Computed values

HSE06 gives CoAsS (P213) a calculated electronic band gap of 1.76 eV. As measured, CoAsS (cobaltite, Pca21) has a band gap of 0.5 eV.

HSE06 predicts that triclinic ScPaHf23Si7O64 (P1) has a calculated electronic band gap of 4.89 eV.

HSE06 predicts that monoclinic germanium arsenide (C2/m) has a calculated electronic band gap of 0.74 eV. In experiments on it, the band gap is 0.8 eV (monoclinic layered, single crystal, 77 K, scanning tunnelling spectroscopy).

HSE06 gives Ca9Sb2(BO3)3As (P63/mcm) a calculated electronic band gap of 3.03 eV.

DD-RSH-CAM with spin-orbit coupling predicts that Pb4ZrTiO12 (Cmmm) has a calculated electronic band gap of 2.99 eV.

HSE06 gives Lu5MgAl5SiO18 (P21) a calculated electronic band gap of 7.63 eV.

HSE06 gives CsCdAs (P-6m2) a calculated electronic band gap of 0.50 eV.

G0W0 with spin-orbit coupling predicts that cubic Sr4PdSe3 (Pm-3m) has a calculated electronic band gap of 3.11 eV.